Computed values

crystal, space group, case, method, result, experiment
rhombohedral RbLuSe2, R-3m, -, r²SCAN, magnetic moment 0.0 μ_B/atom, -
tetragonal Cu7TlSn, P4/nmm, -, r²SCAN, calculated energy band gap 0.0 eV, -
tetragonal NaCoSi, P4/nmm, -, r²SCAN, volumetric mass density 3.58 g cm⁻³; atomisation energy per atom 3.65 eV/atom; density of states at the Fermi energy 0.23 per eV per atom, -
monoclinic LiTi2Cl6, C2, -, r2SCAN+U+rVV10, volume 22 Å³/atom, -
Sr(N3)2, C2/c, -, r²SCAN, volume 15 Å³/atom, -
Na2Gd2Ti3O10, I4/mmm, -, r²SCAN, volume 12 Å³/atom, -
tetragonal Tl5Se2Cl, I4/mcm, -, r2SCAN+rVV10, E_f -0.6 eV/atom, "Tl5Se2Cl (phase not stated): formation enthalpy -421.6 kJ/mol (298 K, EMF)"
rhombohedral MnPt3Sb8, R-3, -, r²SCAN, maximum local magnetic moment 3.51 μ_B; saturation magnetization 0.00 T; Fermi-level spin polarization magnitude 0.0 %; energy gain of the FM state over the most stable alternative spin configuration -18 meV per magnetic atom, -
monoclinic NaV2O5, C2/m, -, r2SCAN+U, volume 12 Å³/atom, NaV2O5 (Pmmn): volume 12.12 Å³/atom (diffraction)
monoclinic RbCr(SO4)2, C2/m, -, r²SCAN, E_f -1.8 eV/atom, -
Mo6ReMn, I4/mmm, -, r²SCAN, maximum local magnetic moment 3.25 μ_B; saturation magnetization 0.21 T; Fermi-level spin polarization magnitude 10 %; energy gain of the FM state over the most stable alternative spin configuration 118.1 meV per magnetic atom, -
HgGa2Se4, I-42m, -, HSEsol, calculated energy band gap 1.6 eV, HgGa2Se4 (I-4): band gap 1.95 eV
tetragonal ordered FeSe0.5S0.5, P4mm, -, r2SCAN+rVV10, volumetric mass density 4.71 g cm⁻³; energy relative to competing phases 0 meV atom⁻¹; atomisation energy per atom 4.36 eV/atom, -
rhombohedral GaPSO7, R3, -, r2SCAN0, calculated direct gap E_g^dir 8.68 eV; volumetric mass density 3.20 g cm⁻³; energy relative to competing phases 52 meV atom⁻¹, -
CaCu2S2, P-3m1, -, DD-r2SCANH with spin-orbit coupling, calculated energy band gap 2.5 eV, -
FePd2Se2, Ibam, "double counting: fixed, kelvin: 600", "PBEsol+DMFT at 600 K with a fixed double counting, paramagnetic", "PM-state E_gap (DMFT) 0.0 eV; correlation-induced mass enhancement calculated with DMFT 2.6; linear specific-heat coefficient γ (DMFT, per f.u.) 18.7 mJ/(mol K²); largest persistent on-site moment along one axis in the paramagnetic DMFT solution 1.3 μ_B; maximum root-mean-square z component of the instantaneous local moment in DMFT 2.23 μ_B", -